| Formula | Symmetry | System | Functional | Remark | Result | measured |
|---|---|---|---|---|---|---|
| In2Ga2AlP5 | R3m | - | DFT (LDA) | doubtful: it includes the strain energy of another functional's geometry | E_f -0.33 eV atom⁻¹ | - |
| SnO | - | sheet | DFT-PBEsol | - | EA 2.46 eV | - |
| ZrSnS2Se2 | Cm | sheet, 1 layer | rev-vdW-DF2 | doubtful: it includes the strain energy of another functional's geometry | E_f -0.85 eV atom⁻¹ | - |
| (010)-oriented AlGa2As3 surface | #44 | slab thickness = 18.3 Å | optB88-vdW | - | EA 4.16 eV | - |
| AlIn3Ga2Te4S4 | Pm | neutral Te vacancy (next to 2 Al, 1 Ga and 1 In), 28-atom cell | DFT-r2SCAN | doubtful: the average over energy may be far from the value at the Fermi level itself, and can even change the other way | average DOS within approximately ±0.4 eV of the Fermi level 0.059 states/eV per atom | - |
| Sc5YN6 | #164 | neutral lithium interstitial defect (Li_i), 36-site supercell, all Δμ = 0 relative to the elemental phases | optB86b-vdW | doubtful: it includes the strain energy of another functional's geometry | formation energy 2.07 eV | - |
| CrSr3N3 | #176 | - | DFT-PBEsol | - | calculated band gap Eg 0.00 eV | - |
| KNi2S2 | I4/mmm | (101) surface, 11.0 Å film | DFT-r2SCAN | doubtful | work function 4.24 eV | - |
| NiFe2O3 | - | (001) surface slab, thickness ≈ 13 Å, Co substituted for the outermost Fe | DFT-PBEsol | - | work function 3.88 eV | - |
| Zn5Mg3S4Se4 | #6 | neutral zinc vacancy (V_Zn) (site 4 of 5), 32 atoms per supercell | DFT-PBEsol | doubtful: the moment doesn't fit the electron count, so bands are partly filled on this k-mesh | total spin magnetic moment of the cell 1.133 μB; largest single-site spin moment (m_max) 0.141 μB | - |
| MoWSe2Te2 | #156 | tungsten-site scandium (Sc_W), 1/4 substitution | PBEsol0 | - | calculated largest energy gap near the Fermi level 0.922 eV; calculated electronic gap between occupied and empty levels 0.922 eV; total spin magnetic moment of the cell 1 μB; largest single-site spin moment (m_max) 0.224 μB | - |
| Mg2CdZnO4 | P4/mmm | - | DFT-PBEsol | - | bulk modulus 159 GPa | - |
| InBi2SbS2Te4 | #6 | nanosheet, N = 3 layers | PBE+D3(BJ) | - | electron band mass 0.14 mₑ | - |
| PbPTe3 | #148 | - | r2SCAN+rVV10 | - | mean atomic volume 34.0 Å3/atom | - |
| L12 Pt3Ti | #221 | platinum-site zinc (Zn_Pt), 1/24 substitution | MACE-MPA-0 (machine-learned potential) | - | energy of substitution 0.68 eV | - |
| (11-20)-oriented ferroelectric TaLiO3 surface | - | slab thickness = 5.1 Å | DFT-PBE | - | EA 2.35 eV | - |
| GaInO3 | #161 | neutral gallium vacancy (V_Ga), 40 atoms per supercell | DFT-PBE | - | total spin magnetic moment of the cell 2.998 μB; largest single-site spin moment (m_max) 0.361 μB | - |
| CrMgO4 | #63 | neutral magnesium on the chromium site (Mg_Cr), 36 atoms per supercell | PBE+U | - | total spin magnetic moment of the cell 2 μB; largest single-site spin moment (m_max) 0.401 μB | - |
| NbTi3N4 | #123 | neutral nitrogen vacancy (V_N) (next to 4 Nb and 2 Ti), 32-site supercell, all Δμ = 0 relative to the elemental phases | DFT-PBE | - | formation energy 1.43 eV | - |
| InBP2 | R3m | (11-20) surface, 5.4 Å film | DFT (LDA) | - | EA 4.31 eV | - |
| 3R-MoSSe | #160 | nanosheet, N = 2 layers | r2SCAN+rVV10 | - | calculated band gap Eg 0.98 eV | MoSSe (P3m1): optical gap = 1.78 eV (film, 1 layer, 0 K, photoluminescence of the neutral exciton) |
| Al3InO6 | #146 | aluminum-site cadmium (Cd_Al) (site 2 of 3), 1/12 substitution | r2SCAN+D3(BJ) | - | total spin magnetic moment of the cell 1 μB; largest single-site spin moment (m_max) 0.085 μB | - |
| (100)-oriented HgK2O2 surface | #139 | slab thickness = 7.8 Å | DFT-PBEsol | - | E_vac − E_VBM 2.85 eV | - |
| zinc-blende CdTe | F-43m | Sb substituting for Cd, 1 in 16 | DFT-r2SCAN | - | total spin magnetic moment of the cell 0.926 μB; largest single-site spin moment (m_max) 0.215 μB | - |
| ZrHf5 | #187 | - | DFT-PBEsol | - | average DOS within approximately ±0.4 eV of the Fermi level 0.911 states/eV per atom | - |
| (11-20)-oriented SnNaP surface | #186 | slab thickness = 9.8 Å | PET-OMat-S (machine-learned potential) | - | E_surf 0.54 J m-2 | - |
| (110)-oriented GaTa2Sc2As surface | #22 | slab thickness = 4.5 Å | DFT-PBE | - | E_surf 1.52 J m-2 | - |
| NaKSb2O6 | #146 | - | RPBE | - | E_f -1.44 eV atom⁻¹ | - |
| (10-10)-oriented MoW2 surface | #164 | slab thickness = 15.4 Å | DFT-PBE | doubtful: it includes the strain energy of another functional's geometry | E_surf 3.56 J m-2 | - |
| Ag2O3 | #43 | neutral oxygen vacancy (V_O) (3-fold site), 30-site supercell, μ_Ag at the Ag-rich limit | PET-OMat-S (machine-learned potential) | - | formation energy 0.80 eV | - |
| (110)-oriented TiHfO4 surface | #109 | slab thickness = 7.1 Å | PW91 | doubtful: it includes the strain energy of another functional's geometry | E_surf 1.06 J m-2 | - |
| (110)-oriented ZnSe surface | - | slab thickness = 5.9 Å | DFT (LDA) | - | E_surf 0.56 J m-2 | surface energy = 0.6 J/m² ((110) face, fracture energy, fracture experiments) |